compound & symmetry & case & functional & cell volume per atom [A^3/atom] & experiment \\
\hline
AuPb4Pd & I422 & - & GGA-PBE & 26 & - \\
As3Ga2In4Sb3 & P-4m2 & +1% uniaxial deformation along [110] & GGA-PBE & 31 & - \\
Na2TaNbO6 & Fm-3m & +1% uniaxial strain along [110] & GGA-PBEsol & 12 & - \\
Ge2Si3Sn & P3m1 & +2.4% (0001) biaxial strain & PET-OMat-S (machine-learned potential) & 25 & - \\
Al2AsSb & P-4m2 & -1% biaxial strain in the (001) plane & MACE-MPA-0 (machine-learned potential) & 26 & - \\
CuS4Y2 & I4/mmm & - & SevenNet-0 (machine-learned potential) & 20 & - \\
AgCuPdSn & Pm & +1.2% (100) biaxial strain & r²SCAN & 16 & - \\
Ge2Sc2Te5 & P-3m1 & +1.2% biaxial strain in the (0001) plane & DFT-LDA & 28 & - \\
CdCl2-type nickel chloride & - & - & vdW-DF-C09 & 19 & volume = 20.31 Å³/atom (diffraction) \\
C5GeSi4Sn2 & Pm & - & PET-OMAD-S (machine-learned potential) & 13 & - \\
ordered HfS1.5Se0.5 & P3m1 & - & PET-OMat-S+D3(BJ) (machine-learned potential) & 22 & - \\
HfO7TiY2 & C2/m & ordered C2/m structure with 100% unlike-atom pairs & MACE-MPA-0 (machine-learned potential) & 16 & - \\
CaO4SrV & I4mm & - & SevenNet-0 (machine-learned potential) & 13 & - \\
SrZnOsO4 & I4mm & - & revPBE & 14 & - \\
HfZr3O8 & Pmm2 & +2% biaxial strain in the (100) plane & PET-OMat-S (machine-learned potential) & 12 & - \\
La3Cr5TiO14 & P321 & - & PBE+U & 13 & - \\
BaSrTiSnO6 & Pmmm & - & PET-OMat-S+D3(BJ) (machine-learned potential) & 13 & - \\
ordered Ge0.7Si0.3 & R3m & +3% (0001) biaxial strain & Tersoff (force field) & 23 & - \\
As2Sn2Sr & R-3m & - & r²SCAN & 28 & volume = 27.27 Å³/atom (diffraction) \\
AlGaNP & P3m1 & -3% (10-10) biaxial strain & PET-OMAD-S (machine-learned potential) & 15 & - \\
Al8Fe4Tb & I4/mmm & - & GGA-PBE & 15 & - \\
La4As2O3 & P-6m2 & - & SevenNet-0 (machine-learned potential) & 23 & - \\
CdPbS2 & P4/mmm & at 6 gigapascals & GGA-PBE & 22 & - \\
wurtzite ZnS & P63mc & +2.4% biaxial strain in the (0001) plane & Stillinger-Weber (force field) & 20 & unstrained ZnS (P63mc): volume = 19.81 Å³/atom (diffraction) \\
AlAsGaN & R3m & - & GGA-PBEsol & 17 & - \\
Li8OS3 & Pm-3m & +2.25% (001) biaxial strain & PBEsol+D3(BJ) & 13 & - \\
B1 lithium chloride & - & - & SevenNet-0 (machine-learned potential) & 17 & volume = 17.00 Å³/atom (diffraction) \\
FeAs2 & Pnnm & - & r²SCAN & 15 & volume = 15.24 Å³/atom (diffraction) \\
O6Si2Zr & C222 & - & GGA-PBEsol & 17 & - \\
ordered Hg0.25Mg0.75S0.75Se0.25 & P3m1 & - & PET-OMat-S (machine-learned potential) & 25 & - \\
Au5K & P6/mmm & - & GGA-PBEsol & 21 & volume = 20.75 Å³/atom (diffraction) \\
ordered In0.75Ga0.25Se0.5S0.5 & P3m1 & -2% (0001) biaxial strain & PBE+D3(BJ) & 26 & - \\